{"formula": "CaRhO3", "sg": "Cmcm", "xc": "LAK", "remark": "doubtful: it includes the strain energy of another functional's geometry", "formation energy [eV atom⁻¹]": -2.03}
{"formula": "tungsten molybdenum carbide (WMo2C3)", "sg": "P-6m2, No. 187", "xc": "DFT (LDA)", "DOS within ~0.2 eV of E_F [states/eV per atom]": 0.201}
{"formula": "AlBN2", "sg": "P3m1, No. 156", "xc": "HSE06@PBE", "calculated energy band gap [eV]": 5.52}
{"formula": "cadmium antimonide (CdSb)", "sg": "Pbca, No. 61", "case": "ε_biax = +1.5% in the (001) plane", "xc": "LAK", "calculated direct gap E_g,dir [eV]": 0.562}
{"formula": "ordered W0.375Mo0.625N", "sg": "C2/m, No. 12", "xc": "PET-OMAD-S (machine-learned potential)", "remark": "doubtful: the cells may differ in a second way, such as a distortion that only some of them made, so their differences needn't come from the stated change", "energy relative to the ordered Cm structure [meV atom⁻¹]": 12.01}
{"formula": "KAgO", "sg": "F-43m", "xc": "DFT-PBE", "remark": "without LO-TO splitting", "top zone-centre optical mode [1/cm]": 226}
{"formula": "nickel palladium germanide (NiPd3Ge4)", "sg": "Pm, No. 6", "case": "ε_biax = -1.2% in the (001) plane", "xc": "DFT-PBEsol", "DOS within ~0.2 eV of E_F [states/eV per atom]": 0.300, "energy relative to the unstrained structure [meV atom⁻¹]": 2.930, "average in-plane stress (tensile positive) [GPa]": -2.470}
{"formula": "K4AlTaCl12", "sg": "R-3m", "case": "+1.6% biaxial strain in the (10-10) plane", "xc": "HSE06@PBE", "calculated energy band gap [eV]": 2.89}
{"formula": "InSbPAs", "sg": "Pmm2, No. 25", "xc": "AM05", "remark": "doubtful", "DOS within ~0.2 eV of E_F [states/eV per atom]": 0.259, "Fermi velocity averaged over the Fermi surface [10⁵ m/s]": 5.957}
{"formula": "TiSi", "sg": "Cmmm", "xc": "DFT-PBEsol", "lowest ω_opt(Γ) (< 0 if imaginary) [1/cm]": 149.9}
{"formula": "TaSrNO2", "sg": "C2/m, No. 12", "xc": "HSE06@PBE", "calculated direct gap E_g,dir [eV]": 2.564, "expt.": "TaSrNO2 (tetragonal perovskite, I4/mcm): band gap = 2.1 eV (powder, diffuse reflectance)"}
{"formula": "alpha-cristobalite GeO2", "sg": "P41212, No. 92", "case": "ε_biax = +1.6% in the (110) plane", "xc": "PBE+D3(BJ)", "energy relative to the unstrained structure [meV atom⁻¹]": 0.978, "average in-plane stress (tensile positive) [GPa]": 0.660}